DFT results

With HSE03, we obtain for orthorhombic Hf1 O8 Ti2 Zr1 (space group Amm2, No. 38) a computed band gap of 3.65 eV.
Calculations on PbSnO3 (space group Amm2) with MACE-MPA-0 (machine-learned potential) yield a lowest optical phonon at the zone centre (negative if imaginary) of -59.22 cm⁻¹.
Calculations on trigonal Al1 Ga1 In1 Sb3 (space group P3m1, No. 156) with PET-MAD-S 1.6 (machine-learned potential) (remark: without LO-TO splitting) yield a top optical phonon of 313 cm⁻¹.
Calculations on orthorhombic Si1 Ti1 (space group Cmmm, No. 65) (+1% uniaxial strain along [010]) with MACE-MPA-0 (machine-learned potential) yield a volume of 14.5 Å³ per atom.
Calculations on tetragonal Ge3 Pd4 Si1 (space group I4mm, No. 107) (-2.4% uniaxial strain along [100]) with PBE+rVV10L yield a computed band gap of 0.00 eV.
Calculations on 1T-HfSe2 (space group P-3m1) with GW (G0W0@LDA) yield a computed smallest direct gap of 2.032 eV. When it is measured, the smallest direct gap is 2.02 eV (1T, reflectivity).
With PBE+U, we obtain for Gd2InGe2 (space group P4/mbm) a volume of 23.8 Å³ per atom. When it is measured, the volume is 22.78 Å³/atom (120 K, diffraction).
Calculations on rhombohedral Al1 Ga2 In1 O6 (space group R3, No. 146) with HSE06 yield a computed smallest direct gap of 4.626 eV.
With PET-OMAD-S (machine-learned potential), we obtain for trigonal Al4 Ga1 N6 Sc1 (space group P3m1, No. 156) a lowest optical phonon at the zone centre (negative if imaginary) of 86.27 cm⁻¹.
Calculations on rock-salt LaTe (space group Fm-3m, No. 225) with PBEsol yield a density of states within about 0.2 eV of the Fermi level of 0.670 states/eV per atom and a mean Fermi velocity of 6.624 10⁵ m/s.
With SevenNet-0 (machine-learned potential), we obtain for orthorhombic O8 Si2 Sn1 Ti1 (space group Pmmn, No. 59) a highest zone-centre vibration of the computed cell of 830.8 cm⁻¹ and an energy relative to the Immm order of 13.64 meV/atom.
Calculations on tetragonal Ba1 O6 Sr1 Ti2 (space group P4/mmm, No. 123) (+0.75% biaxial strain in the (001) plane) with LDA yield a computed smallest direct gap of 1.847 eV. In the lab, Ba1 O6 Sr1 Ti2 (alloy, Pm-3m) shows a smallest direct gap of 3.96 eV (film, optical transmittance).
With PBE, we obtain for monoclinic Co3 Ni1 Si8 (space group C2/m, No. 12) (+1% biaxial strain in the (001) plane, other dimensions held) a density of states within about 0.4 eV of the Fermi level of 0.296 states/eV per atom, an energy relative to the unstrained cell of 3.080 meV/atom and a mean in-plane stress, positive in tension of 3.700 GPa.
Calculations on rhombohedral Co8 Mo1 Nb2 Ta1 (space group R3m, No. 160) (+2% biaxial strain in the (0001) plane) with PBE yield a net moment of 0.20 μB per atom.
With SevenNet-l3i5 (machine-learned potential), we obtain for tetragonal Ca1 Cd1 Mo2 O8 (space group I-4, No. 82) (+1% biaxial strain in the (100) plane) a volume of 13.5 Å³ per atom.
With EAM (force field), we obtain for Mg7Ta (space group Fm-3m) (+2% uniaxial strain along [001]) an energy relative to the unstrained cell of 0.892 meV/atom and a uniaxial stress, positive in tension of 0.679 GPa.
Calculations on monoclinic Cd1 Hg2 Te8 Zn5 (space group Pm, No. 6) with PBE0@PBE yield a computed band gap of 2.17 eV.
With GW (G0W0@PBE), we obtain for Sr2TiSnO6 (space group Pmm2) a computed band gap of 3.96 eV.
With PBEsol, we obtain for SnSiO4 (space group Cmmm) an energy of formation of -2.17 eV per atom.
With PBE+D3(BJ), we obtain for monoclinic Mo1 Nb2 S8 W1 (space group Cm, No. 8) (-4.5% uniaxial strain along [001]) a lattice constant a of 24.47 Å, a lattice constant b of 3.272 Å, a lattice constant c of 5.350 Å, a density of 5.733 g/cm³, a mean distance to the nearest neighbour of 2.401 Å and a shortest distance from S to its first shell of neighbours of 2.380 Å.
With PBE, we obtain for MoSTe (space group F-43m) a volume of 22.9 Å³ per atom.
With PBEsol, we obtain for tetragonal Al5 As7 In2 (space group I-4m2, No. 119) (-3% biaxial strain in the (110) plane) a hole mass (harmonic mean over directions) of 0.182 m_e, an energy relative to the unstrained cell of 14.16 meV/atom and a mean in-plane stress, positive in tension of -3.201 GPa.
With PBEsol, we obtain for tetragonal Hf1 O6 Sr2 Ti1 (space group P4/mmm, No. 123) a volume of 12.8 Å³ per atom.
Calculations on hexagonal Nb4 O1 Sb2 (space group P-6m2, No. 187) with PBEsol (remark: doubtful) yield a density of states within about 0.2 eV of the Fermi level of 0.306 states/eV per atom.
With revPBE, we obtain for Y3AlN4 (space group P-43m) a computed smallest direct gap of 0.736 eV.
With PBE, we obtain for trigonal Ag1 Cl6 In1 Tl2 (space group P-3m1, No. 164) a density of 4.469 g/cm³, a mean distance to the nearest neighbour of 2.710 Å, a lattice constant a of 7.290 Å, a lattice constant c of 6.815 Å and a mean distance from the Ag site to its 6 nearest neighbours of 2.803 Å.
Calculations on Ti2SiTe6 (space group C2/m) (-1% biaxial strain in the (001) plane) with rev-vdW-DF2 yield a volume of 27.8 Å³ per atom.
With SevenNet-0 (machine-learned potential), we obtain for trigonal La1 Li1 Nb3 O9 Sr1 (space group P3m1, No. 156) (remark: without LO-TO splitting) a top optical phonon of 693 cm⁻¹.
Calculations on rhombohedral Nb2 O6 Pb1 (space group R3, No. 146) (+0.5% biaxial strain in the (0001) plane) with PET-OMAD-S (machine-learned potential) yield a volume of 13.7 Å³ per atom. As measured, unstrained Nb2 O6 Pb1 (R3m) has a volume of 13.62 Å³/atom (diffraction).
Calculations on orthorhombic Mg2 O3 Zn1 (space group Immm, No. 71) (+1% biaxial strain in the (010) plane) with PBE yield an energy relative to the unstrained cell of 1.433 meV/atom and a mean in-plane stress, positive in tension of 2.501 GPa.
With PBE, we obtain for monoclinic Ga1 H2 O4 Y1 (space group Pm, No. 6) (-1% biaxial strain in the (001) plane) a volume of 9.9 Å³ per atom.
With PBE, we obtain for trigonal Cu1 In1 (space group P-3m1, No. 164) a volume of 19.3 Å³ per atom.